Computed values

formula, symmetry, system, theory, result, lab value
monoclinic Na2SnSe3, Cc, -, DD-r²SCANH with spin-orbit coupling, calculated energy gap 2.79 eV, -
monoclinic Li5AlS4, P21/m, -, HSE06, calculated energy gap 4.67 eV, -
Ca6Ge2Se3S5, Cm, -, HSE06, net magnetization 0.00 μB per atom, -
monoclinic Th2SiN4, P21/m, -, r2SCAN, net magnetization 0.00 μB per atom, -
Li2CuAl, R-3m, -, anisotropic Eliashberg theory in PBEsol, superconducting critical temperature T_c (anisotropic Migdal–Eliashberg) 0.0 K, -
monoclinic NbOI2, C2, temperature: 300, "Boltzmann equation in PET-MAD, on a structure that the potential relaxed and DFT didn't", "average lattice thermal conductivity at 300 K from the Boltzmann transport equation with a machine-learned potential 8.38 W m⁻¹ K⁻¹; lattice thermal conductivity along the most conductive direction at 300 K from the Boltzmann transport equation with a machine-learned potential 14.25 W m⁻¹ K⁻¹; smallest eigenvalue of κ_lat (ML potential, phonon BTE, T = 300 K) 0.53 W m⁻¹ K⁻¹; max/min LTC anisotropy at 300 K (MLIP-BTE) 26.93; average lattice thermal conductivity without isotope scattering at 300 K from the Boltzmann transport equation with a machine-learned interatomic potential 8.39 W m⁻¹ K⁻¹; average phonon broadening relative to mode frequency at 300 K from the BTE with a machine-learning force field 1.3 %", -
demicheleite-(I) (BiSI), Pnma, -, r²SCAN+rVV10, V/N 30.9 Å³ per atom, volume 29.62 Å³/atom (diffraction)
RbNaMg2F6, Cmc21, -, r2SCAN, optical dielectric constant 2.01; lowest optical phonon frequency 37 1/cm; highest Γ-point phonon frequency including LO–TO splitting 570 1/cm; ν(Na) for oscillation in unison with its own images 126 1/cm, -
monoclinic Bi3CdO5I, P21, -, r²SCAN+D4, heat of formation -1.22 eV/atom, -
monoclinic Cs2PbGeBr6, P21/m, -, DD-r²SCANH with spin-orbit coupling, calculated energy gap 4.55 eV, -
LiSb3O4Br2, P1, -, r2SCAN, V/N 18.7 Å³ per atom, -
tetragonal TiRhPt2, P4/mmm, -, r2SCAN, hyperbolic window width ΔE 0.00 eV; C* value in CIELAB colour space 6; L* colour parameter 84; a* 2; CIELAB b* -5; minimum plasma energy over polarizations 4.47 eV, -
cubic ScNi, Pm-3m, -, PBE, spin polarization of the current (negative for minority spin) 0.0 %, -
monoclinic ZnFe7O8, P2/c, -, r²SCAN+U, net magnetization 0.25 μB per atom, -
CdTh2N2, I4/mmm, -, r2SCAN, heat of formation -1.41 eV/atom, -
cubic LiTlSb, F-43m, -, r2SCAN, heat of formation -0.22 eV/atom, -